DFT results

AlSc3Ge (#221) by PET-OMat-S (machine-learned potential) → lowest optical phonon at the zone centre (negative if imaginary) -31.85 cm⁻¹
NiCo2PtSi8 (#160) by LAK → density of states within about 0.4 eV of the Fermi level 0.200 states/eV per atom
BiInSb2 (#115) by DFT (PBEsol) → density 6.028 g/cm³, mean distance to the nearest neighbour 2.893 Å, lattice constant a 4.763 Å, lattice constant c 6.888 Å, mean distance from the Bi site to its 4 nearest neighbours 3.039 Å
AlGaIn2P4 (#25) by PET-MAD-S 1.6+D3(BJ) (machine-learned potential) → volume 22.6 Å³ per atom
SnSiO4 (#65), -1% isotropic strain within the (010) plane by SevenNet-l3i5 (machine-learned potential) → energy relative to the unstrained cell 4.335 meV/atom, mean in-plane stress, positive in tension -7.004 GPa
Ge3SiO8 (#148) by r2SCAN+D3(BJ) → theoretical band gap 2.27 eV
PbBaPI (#25) by GLLB-SC → theoretical smallest direct gap 1.782 eV
CaF2 (#225), uniaxial strain ε = +1% along [001] by TASK → theoretical band gap 10.20 eV; vs measured: unstrained CaF2 (fluorite, Fm-3m): band gap = 12.0 eV
SnSiGe2 (I-42d), +1.5% biaxial strain in the (001) plane by GFN1-xTB (tight binding) → volume 25.5 Å³ per atom
B2 YRh (Pm-3m) by r2SCAN meta-GGA (remark: doubtful) → density of states within about 0.2 eV of the Fermi level 0.333 states/eV per atom, mean Fermi velocity 3.895 10⁵ m/s
Li2Sn2C3 (R3m) by DFT (PBEsol) → volume 13.9 Å³ per atom
cubic ZrBaO3, initialized in the P4mm phase by SevenNet-0 (machine-learned potential) → volume 15.4 Å³ per atom; vs measured: volume = 14.73 Å³/atom (diffraction)
Ti3Lu4O12 (#148), -2% isotropic strain within the (0001) plane by DFT (PBEsol) → volume 10.8 Å³ per atom
Hg2Cd2SeTe3 (#8), [100], [010] shear strain component = +1.12% by RPBE → energy relative to the unstrained cell 0.133 meV/atom, shear stress 0.109 GPa
Nb4NaO5F (#123), biaxially strained by +2% in the (001) plane, cell otherwise fixed by WC → density of states within about 0.4 eV of the Fermi level 0.250 states/eV per atom
K5RbI6 (#12) by PBE+D3(BJ) → volume 43.6 Å³ per atom